First-principles data

| formula | space group | system | experimental value | method | remark | result |
|---|---|---|---|---|---|---|
| tetragonal Pt2Fe3 | P4/mmm | ferromagnetically ordered | - | PBEsol | - | aggregate shear-wave velocity V_S 2.557 km/s; θ_D from the mean sound velocity 362.1 K |
| monoclinic GaIn2ScN4 | Cm | 7.5 GPa | - | PBEsol | - | mean atomic volume 13.5 Å^3/atom |
| trigonal Ni3Si5Sb | P3m1 | - | - | LDA | - | mean atomic volume 14.2 Å^3/atom |
| wurtzite LiI | - | - | LiI (Fm-3m): volume 27.00 Å³/atom (diffraction) | r2SCAN | - | mean atomic volume 33.3 Å^3/atom |
| rhombohedral AlScO3 | R3c | - | - | PBEsol | - | directionally averaged hole effective mass (harmonic mean) 1.062 m₀ |
| TaNb | Cmmm | on the lattice of TaMo | - | PET-OMat-S (machine-learned potential) | without LO-TO splitting | highest phonon wavenumber at q = 0 (without LO–TO splitting) 196 cm⁻¹ |
| rhombohedral Al2PAs | R3m | - | - | LDA | without LO-TO splitting | highest phonon wavenumber at q = 0 (without LO–TO splitting) 427 cm⁻¹ |
| rhombohedral GeSi4C5 | R3m | - | - | PBEsol | - | mean atomic volume 10.7 Å^3/atom |
| trigonal Mo3Zr3C4Si2 | P-3m1 | - | - | SevenNet-l3i5 (machine-learned potential) | - | ΔH_f -0.48 eV atom⁻¹ |
| wurtzite GaAs | P6_3mc | -2.25% [11-20] uniaxial strain, lateral dimensions fixed | - | PET-MAD-S 1.6 (machine-learned potential) | - | strain energy 4.569 meV/atom; σ (uniaxial, tension positive) -2.924 GPa |
| orthorhombic SnCsClI2 | Pmmm | - | - | PBE | - | volumetric mass density 4.082 g/cm3; mean nearest-neighbor separation 3.235 Å; length of lattice vector a 4.664 Å; unit cell dimension b 5.540 Å; unit cell dimension c 8.516 Å; mean bond length between the Sn site and its 2 nearest neighbours 2.770 Å |
| orthorhombic SnZnCdO4 | Pmma | biaxially strained by -1.6% in the (001) plane | - | vdW-DF-cx | - | strain energy 3.869 meV/atom; average of the two in-plane principal stresses (tension taken as positive) -3.078 GPa |
| tetragonal AuCo3La2Si4 | P-4m2 | - | - | r2SCAN | - | net magnetization 0.33 μ_B/atom |
| rock salt ScN | Fm-3m | - | - | PBE | - | electronic density of states near the Fermi level (within about 0.2 eV) 0.020 states/eV per atom; Voigt–Reuss–Hill shear modulus 158.9 GPa; Young's modulus E in the Hill approximation 377.9 GPa; elastic tensor component C11 398.1 GPa; elastic tensor component C12 104.8 GPa; elastic tensor component C44 167.7 GPa |
| tetragonal FeScLa2O6 | P4/mmm | constrained to the La2ScAlO6 lattice | - | PBEsol | - | electronic density of states near the Fermi level (within about 0.2 eV) 0.361 states/eV per atom; spin polarisation in the vicinity of the Fermi level -76.06 %; maximum local spin moment 2.132 μB |
| B20 CoSi | P213 | -1% biaxial strain in the (001) plane | unstrained CoSi (P213): highest zone-centre phonon 420 cm⁻¹ (single crystal, infrared reflectivity) | GFN1-xTB (tight binding) | without LO-TO splitting | highest phonon wavenumber at q = 0 (without LO–TO splitting) 430 cm⁻¹ |
| SiGeO4 | P21/c | - | - | PBEsol | - | calculated min. direct gap 2.464 eV |
| monoclinic PbAg2O2 | C2/c | -2% strain applied along the [100] axis | - | PBE | - | strain energy 0.954 meV/atom; σ (uniaxial, tension positive) -0.750 GPa |
| orthorhombic NiCoTi2Si2 | Amm2 | biaxially strained by -1.5% in the (010) plane | - | MACE-MPA-0 (machine-learned potential) | - | strain energy 5.212 meV/atom; average of the two in-plane principal stresses (tension taken as positive) -4.384 GPa |
| HfZr2N3 | Immm | +2% biaxial strain in the (100) plane | - | r2SCAN | - | length of lattice vector a 3.185 Å; unit cell dimension b 4.654 Å; unit cell dimension c 9.895 Å; volumetric mass density 9.125 g/cm3; mean nearest-neighbor separation 2.276 Å; shortest center-to-vertex distance in the N coordination polyhedron 2.247 Å |
| rhombohedral CuW | R-3m | constrained to the TiCu lattice | - | LDA (VWN) | - | electronic density of states near the Fermi level (within about 0.2 eV) 0.602 states/eV per atom; mean magnitude of the group velocity on the Fermi surface 5.875 10⁵ m/s |
| cubic SnAgNi2 | Fm-3m | - | - | LAK | - | electronic density of states near the Fermi level (within about 0.2 eV) 0.571 states/eV per atom; mean magnitude of the group velocity on the Fermi surface 6.265 10⁵ m/s |
| LaOBiS2 | P4/nmm | +1.5% uniaxial strain along [110], other dimensions held | - | r2SCAN+rVV10 | without LO-TO splitting | highest phonon wavenumber at q = 0 (without LO–TO splitting) 498 cm⁻¹ |
| Mg2SnTe3 | Immm | - | - | PBE+D3(BJ) | - | calculated bandgap 0.00 eV |